Simulation summary

orthorhombic CS2 (001) (Cmce) was studied in r²SCAN+rVV10, where its E_vac − E_VBM equals 6.51 eV.
Within DFT (r2SCAN), the (01-12) surface of Ti3Nb2C3N2 (P-3m1) is found to have a specific surface energy of 1.91 J/m2.
Within r²SCAN+U, CrIrF6 (R-3) is found to have a ΔEf of -2.29 eV per atom.
Within DFT (PBEsol), NbVN (P4/nmm) is found to have a ΔEf of -0.99 eV per atom.
Within hybrid DFT (HSE06), hexagonal CuRhO2 (copper rhodium oxide) (P63/mmc) (temperature: 300) is found to have a lattice thermal conductivity along the c axis at 300 K (BTE, HSE06) of 114.18 W m⁻¹ K⁻¹.
Within HSE06, with r²SCAN's spin-orbit correction, monoclinic SrCa2GeS4 (Cm) (wavelength: 580, thickness: 500, diameter: 5, bias: 0, gap: HSE06, bands: semilocal) is found to have a computed absorber energy bandgap (Eg) in the photodiode of 1.72 eV.
CH2O2F2 (C2/c) was studied in DFT (r2SCAN), where its ρ equals 2.03 g cm⁻³, its decomposition energy ΔEd (compound minus competing phases) equals 118 meV/atom and its cohesive energy per atom equals 4.23 eV per atom.
RbSnF3 (Pnma) was studied in DFT (r2SCAN), where its volume per atom equals 20.1 Å^3/atom. Experiment gives RbSnF3 (P21/c) a volume of 20.64 Å³/atom (296 K, diffraction).
Within DFT (r2SCAN), the (131) surface plane of orthorhombic NdNiGe2 (neodymium nickel germanide) (Cmcm) (without spin polarization) is found to have a specific surface energy of 1.14 J/m2.
Within DFT (r2SCAN), rhombohedral Ca2Hf2ON3 (R-3m) is found to have a transparency bandwidth above the lowest plasmon energy of 0.99 eV, a width of the hyperbolic energy window of 0.00 eV, a CIE 1976 a,b chroma of 26, a CIE L* of 31, an a* of 5 and a b* color value (+ yellow, − blue) of -25.
tetragonal GeTe3 (P4/mmm) was studied in r²SCAN+rVV10, where its ΔEf equals 0.07 eV per atom.
tetragonal Nb4CoGe (niobium cobalt germanide) (P4/mcc) was studied in DFT (r2SCAN), where its net magnetization equals 0.00 μB per atom.
Within DFT (r2SCAN), hexagonal LiZn3 intermetallic (P6/mmm) is found to have a ΔEf of -0.03 eV per atom.
orthorhombic RbSbTeO6 (Imma) was studied in DFT (r2SCAN), where its volume per atom equals 14.7 Å^3/atom.
monoclinic GeSiB5 (021) (Cm) was studied in r²SCAN+rVV10 (remark: may be polar), where its specific surface energy equals 2.71 J/m2.
Hf2BeAs2 (P63/mmc) was studied in DFT (r2SCAN), where its net magnetization equals 0.00 μB per atom.
triclinic Mg9Be6O4N7F (P1) was studied in hybrid DFT (HSE06), where its ρ equals 3.30 g cm⁻³ and its decomposition energy ΔEd (compound minus competing phases) equals 23 meV/atom.
triclinic Pt3TiO8 (platinum titanium oxide) (P-1) was studied in r²SCAN+U, where its computed Eg^dir equals 1.46 eV and its computed band gap with SOC equals 1.46 eV.
orthorhombic ScTi2N3 (scandium titanium nitride) (Immm) was studied in DFT (r2SCAN), where its phonon-limited resistivity at 300 K along the most conductive direction (r2SCAN, with any spin-orbit correction) equals 17.10 μΩ-cm.
Within DFT (r2SCAN), Pd6Te5Se (P-62m) is found to have a shear modulus of elasticity of 17 GPa and a Young's modulus of elasticity of 49 GPa.
The (11-24) surface of TaMoAs2 (P-6m2) was studied in DFT (r2SCAN), where its specific surface energy equals 1.79 J/m2.
cubic Ag3TaSe4 (silver tantalum selenide) (P-43m) was studied in r²SCAN+rVV10, where its compression modulus equals 24 GPa.
The (001) surface plane of monoclinic NbO2 (niobium oxide) (P21/c) was studied in r²SCAN+rVV10, where its E_vac − EF equals 4.81 eV.
Within r²SCAN+rVV10, Ta5Se8 (C2/m) is found to have a highest magnetic moment on any atom of 0.53 μ_B, a magnetic polarization J of 0.00 T, a magnitude of the spin polarization at the Fermi level of 0.00 % and an energy by which FM order is favored over the best competing order of -5 meV per magnetic atom.
Within DFT (r2SCAN), trigonal La4Nb4W5O27 (lanthanum niobium tungsten oxide) (P-3c1) is found to have a volume per atom of 13.5 Å^3/atom.
trigonal GeSbTe (P3m1) was studied in r²SCAN+rVV10, where its volume per atom equals 28.7 Å^3/atom.
cubic LiZrPtIn intermetallic (F-43m) was studied in DFT (r2SCAN), where its ΔEf equals -0.88 eV per atom.
monoclinic Y2Sc4SiS5 (C2/m) was studied in DFT (r2SCAN), where its ρ equals 3.87 g cm⁻³, its decomposition energy ΔEd (compound minus competing phases) equals 26 meV/atom, its cohesive energy per atom equals 5.60 eV per atom and its DOS at EF equals 0.43 per eV per atom.
tetragonal YRh2Si2 (yttrium rhodium silicide) (I4/mmm) was studied in DFT (r2SCAN), where its ρ equals 7.17 g cm⁻³, its decomposition energy ΔEd (compound minus competing phases) equals -101 meV/atom, its cohesive energy per atom equals 6.06 eV per atom and its DOS at EF equals 0.44 per eV per atom.
Cs2Ni2W3O12 (C2/c) was studied in r²SCAN+U, where its ρ equals 5.54 g cm⁻³ and its decomposition energy ΔEd (compound minus competing phases) equals 123 meV/atom.
Within r²SCAN+rVV10, Ag3InGa2Se6 (I-4) is found to have an a-axis lattice thermal conductivity at 300 K (r2SCAN, phonon BTE) of 0.51 W m⁻¹ K⁻¹, a b-axis lattice thermal conductivity at 300 K from the Boltzmann transport equation with r2SCAN of 0.51 W m⁻¹ K⁻¹, a κL,c(300 K) from DFT (r2SCAN) + phonon BTE of 0.43 W m⁻¹ K⁻¹, a phonon MFP at 50% of cumulative κL at 300 K from the Boltzmann transport equation with r2SCAN of 3.0 nm, a r2SCAN-BTE orientationally averaged lattice thermal conductivity at 300 K in the isotopically pure limit of 0.48 W m⁻¹ K⁻¹ and a proportion of heat-carrying phonon scattering due to four-phonon interactions in an r2SCAN BTE calculation at 300 K of 32.0 %.
Within Boltzmann equation in r²SCAN, Pt16Sn15S17 (R3) (temperature: 300) is found to have a r²SCAN-calculated mean κph at 300 K of 7.3 W m⁻¹ K⁻¹, a lowest principal lattice thermal conductivity at 300 K from the phonon Boltzmann equation with r2SCAN force constants of 7.09 W m⁻¹ K⁻¹, a ratio of maximum to minimum directional lattice thermal conductivity at 300 K from the Boltzmann transport equation with the r2SCAN functional of 1.09, a mean relative phonon linewidth at 300 K (r2SCAN) of 0.4 % and an off-diagonal fraction κOD/κL at 300 K (BTE, r2SCAN) of 3.04 %.